Simulation summary

Within DFT-PBE, the lead scandium tantalum sulfide Pb2ScTaS6 (Pmma) is found to have an electron effective mass of 0.42 m_0.

Sn2GeSiO8 (Cmm2) (+3% biaxial strain in the (010) plane, other dimensions held) was studied in rigid-ion Morse (force field), where its strain-induced change in total energy equals 33.68 meV atom⁻¹ and its average in-plane stress (tensile positive) equals 16.05 GPa.

Within PBE+D3(BJ), CdPTe3 (C2/m) (ε_biax = -4.5% in the (001) plane) is found to have a longest Cd–neighbour distance in the first coordination sphere of 2.957 Å and a lattice strain perpendicular to the (001) planes of 2.435 %.

Within DFT-PBE, Al2PAs (R3m) (-1.5% uniaxial strain along [11-20]) is found to have a ⟨ε_⊥⟩ of 0.364 %.

Within MACE-MPA-0 (machine-learned potential), the strontium hafnium titanium oxide Sr3HfTi2O9 (P-3m1) is found to have a lowest zone-center optical phonon frequency (negative if imaginary) of -45.68 cm^-1.

Within PBE+D4, AlAg (C2/m) is found to have a N(E) within ~0.2 eV of E_F of 0.359 states/eV per atom and an avg. Fermi velocity v_F of 9.364 10⁵ m/s.

the tin lead sulfide SnPb2S3 (Immm) (ε_biax = +4.5% in the (001) plane) was studied in DFT-PBEsol, where its calculated E_g equals 0.00 eV.

the lanthanum sodium oxide LaNaO2 (R-3m) (at 10 GPa) was studied in DFT-PBEsol (remark: without LO-TO splitting), where its top zone-centre optical mode equals 575 cm^-1.

NiAg intermetallic (R-3m) was studied in DFT-r2SCAN, where its avg. Fermi velocity v_F equals 3.317 10⁵ m/s.

Within PET-OMat-S (machine-learned potential), TlVP2Br2 (P-6m2) (remark: doubtful: it includes the strain energy of another functional's geometry) is found to have a formation energy per atom of -0.31 eV/atom.

Within r2SCAN+rVV10, Ta2Mo2SeTe7 (Pm) (ε_biax = +2.25% in the (001) plane) is found to have an atomic volume of 26.2 Å³/atom.

AlIn2GaS6 (R3) was studied in MACE-MPA-0 (machine-learned potential), where its incompressibility equals 71 GPa.

Within PET-OMAD-S (machine-learned potential), the hafnium zirconium niobium silicide HfZr2NbSi4 (Pmmm) is found to have an atomic volume of 16.9 Å³/atom.

Within PBE+SOC, SnGeSe2 (P21/m) (remark: doubtful) is found to have an electron effective mass of 0.21 m_0.

Within DFT-PBE, the magnesium zinc oxide MgZn5O6 (P-4m2) (+0.75% axial strain in the [100] direction) is found to have a unit-cell parameter c of 13.72 Å, a theoretical density of 5.009 g/cc, an average nearest-neighbour interatomic distance of 2.000 Å, a min. Zn–1NN distance of 2.003 Å, a longest Zn–neighbour distance in the first coordination sphere of 2.008 Å and a ⟨ε_⊥⟩ of -0.259 %.

Pb3Zn3S5Se (P3m1) was studied in DFT-PBEsol, where its calculated minimum direct energy gap equals 1.244 eV.

the indium gallium aluminum phosphide InGaAl2P4 (Pm) (-1.5% axial strain in the [010] direction) was studied in DFT-PBEsol, where its atomic volume equals 21.3 Å³/atom.

Within rigid-ion Morse (force field), ordered Mg0.5Zn0.5O (R-3m) (+1.2% axial strain in the [0001] direction) is found to have an atomic volume of 9.3 Å³/atom.

rock-salt ScN (Fm-3m) (+3% uniaxial strain along [001], other dimensions held) was studied in DFT-HSE06 (remark: doubtful: the step to a band edge, which was taken from another method's bands, may not hold here), where its calculated E_g equals 0.96 eV. When unstrained ScN (Fm-3m) is measured, the band gap is 0.9 eV.

Co3NiSi4 (R3) (at 12 GPa) was studied in GFN1-xTB (tight binding), where its atomic volume equals 11.0 Å³/atom.

SiGe (Cm) (-0.8% biaxial strain in the (001) plane) was studied in DFT-PBE, where its unit cell dimension a equals 20.65 Å, its b-axis length equals 3.940 Å, its unit-cell parameter c equals 6.813 Å, its theoretical density equals 3.835 g/cc, its average nearest-neighbour interatomic distance equals 2.400 Å and its min. Si–1NN distance equals 2.371 Å.

simple cubic Sb was studied in rev-vdW-DF2, where its atomic volume equals 29.9 Å³/atom. When it is measured, the volume is 31.55 Å³/atom (diffraction).

TaW4CN4 (P-6m2) (ε_biax = +2% in the (0001) plane) was studied in revPBE, where its calculated E_g equals 0.00 eV.

YSc3AlInN6 (Pmm2) was studied in revTPSS, where its calculated E_g equals 0.81 eV.